DFT results

Formula & Symmetry & System & experimental value & Method & Result \\
\hline
CsCl-type HfRu & - & - & - & optB88-vdW & density of states N(E) averaged over approximately E$_F$ ± 0.2 eV 0.247 states/eV per atom; average band velocity magnitude at E$_F$ 6.733 10⁵ m/s \\
Mo & Im-3m & +3% shear strain between [110] and [001] & Mo (Im-3m): product of resistivity and mean free path = 7.7 10⁻¹⁶ Ω m² (film, 295 K, by Fuchs' model, Fuchs-Sondheimer fit of resistivity against thickness); unstrained Mo (Im-3m): plasma energy = 7.46 eV (by Drude fit to optical constants) & DFT-PBEsol & density of states N(E) averaged over approximately E$_F$ ± 0.2 eV 0.611 states/eV per atom; average band velocity magnitude at E$_F$ 8.115 10⁵ m/s; direction-averaged Drude plasma frequency 8.879 eV; ρ × λ (directional average) 5.808 10⁻¹⁶ Ω m²; ΔE vs. the undeformed cell 5.052 meV/atom; τ$_{shear}$ 3.258 GPa \\
hawleyite (CdS) & - & - & CdS (P63mc): electron mass = 0.2 m_e (0 K) & DFT-PBEsol & conduction-band effective mass 0.11 m₀ \\
rock salt CaSe & Fm$\bar{3}$m & +1.2% isotropic strain within the (001) plane & unstrained CaSe (NaCl type, Fm-3m): smallest direct gap = 4.9 eV (single crystal, 2 K, direct gap at X point) & hybrid DFT (HSE06) & calculated E$_g$ (direct) 4.083 eV \\